DFT results

## alpha-Si3N4 (space group P31c), -2% biaxial strain in the (0001) plane
PBEsol results
V/N: 10.3 Å³/atom
measured: unstrained Si3N4 (P31c): volume 10.49 Å³/atom (diffraction)

## Cu2O (space group Pn-3m), +4.5% shear strain between [001] and [110]
revPBE results
lowest optical phonon frequency at Γ (imaginary shown as negative): 74.15 cm^-1

## YBaCuFeO5 (space group #99), uniaxial [001] strain of +3%, laterally clamped
revPBE results
theoretical E_gap: 0.00 eV

## GeSi3O8 (space group #12), -1% uniaxial strain parallel to [001]
PBEsol results
directional harmonic mean hole mass ⟨1/mh*⟩⁻¹: 1.262 m₀
strain energy Es: 0.786 meV per atom
σ_uniaxial (tensile > 0): -2.653 GPa

## Pr2Ta2O9 (space group #12)
PBEsol results
mass density: 7.591 g/cm3
mean nearest-neighbor separation: 2.034 angstrom
a-axis lattice constant: 15.23 angstrom
b-axis length: 3.811 angstrom
cell length c: 6.447 angstrom
conventional unit cell angle β: 112.9 °

## NiAs-type CrSb (space group P63/mmc)
LDA results
density of states within about 0.2 eV of the Fermi energy: 0.669 states/eV per atom
average band velocity magnitude at EF: 3.746 10⁵ m/s
spin polarization P close to the Fermi level: 26.17 %
maximum atom-resolved spin moment: 2.344 μ_B
measured: ordered moment 2.7 μB (for Cr, 298 K, neutron diffraction)

## RuNiCuAl (space group P4mm), -1% uniaxial strain along [001]
PBEsol results
remark: doubtful
mean lateral strain ε_lat: 0.416 %

## SnGeO2 (space group #99)
r²SCAN+rVV10 results
electron effective mass m*: 0.26 m₀

## SnSiGe (space group #8)
PBE results
E_form: 0.08 eV atom⁻¹

## hcp iron (space group #194)
RPBE results
density of states within about 0.2 eV of the Fermi energy: 1.306 states/eV per atom
average band velocity magnitude at EF: 3.490 10⁵ m/s
energy relative to bcc: 171.3 meV per atom

## V2S3Se (space group #187), ordered, space group P-6m2, 20% unlike pairs
PET-OMat-S (machine-learned potential) results
remark: doubtful: it includes the strain energy of another functional's geometry
total-energy difference E − E(ordered P3m1): -0.938 meV per atom

## Ti2PtNiSi4 (space group #6), +1% equibiaxial strain in (010)
PBE results
a-axis lattice constant: 5.980 angstrom
b-axis length: 2.909 angstrom
cell length c: 6.705 angstrom
mass density: 6.575 g/cm3
mean nearest-neighbor separation: 2.463 angstrom
shortest Si–neighbor distance in the first coordination shell: 2.395 angstrom

## PdCu4Al4Sn (space group Cm), +1% biaxial strain in the (001) plane
PET-OMat-S (machine-learned potential) results
strain energy Es: 1.533 meV per atom
average in-plane stress (tensile positive): 1.595 GPa

## LiPd2Cd (space group Fm-3m)
PBE results
lowest optical phonon frequency at Γ (imaginary shown as negative): 117.6 cm^-1

## NiCuIn4 (space group #97)
MACE-MPA-0 (machine-learned potential) results
bulk modulus: 68 GPa

## W7Re (space group #115)
GFN1-xTB (tight binding) results
V/N: 17.5 Å³/atom

## ScIn4Al3N8 (space group #6)
PBEsol results
theoretical minimum direct energy gap: 1.014 eV

## Ge5Si (space group Imm2)
Tersoff (force field) results
remark: without LO-TO splitting
highest Γ-point phonon frequency: 427 cm^-1

## HfSnS4 (space group #74)
AM05 results
remark: doubtful: it includes the strain energy of another functional's geometry
E_form: -0.88 eV atom⁻¹

## P2TeO8 (space group Pnnm), +1.5% biaxial strain in the (001) plane
PBE results
theoretical E_gap: 0.00 eV

## AlB7As8 (space group Imm2)
PET-OMat-S+D3(BJ) (machine-learned potential) results
E_form: 0.56 eV atom⁻¹

## HfSSe, ultrathin sheet, biaxial strain ε∥ = -0.5%
r²SCAN results
VBM depth below vacuum: 6.11 eV

## NaMn2InS4 (space group #121)
r²SCAN+rVV10 results
net magnetic moment μ: 0.00 Bohr magnetons per atom

## HfTiO4 (hafnium titanate) (space group #12), +0.8% equibiaxial strain in (001)
rev-vdW-DF2 results
remark: doubtful
directional harmonic mean hole mass ⟨1/mh*⟩⁻¹: 1.918 m₀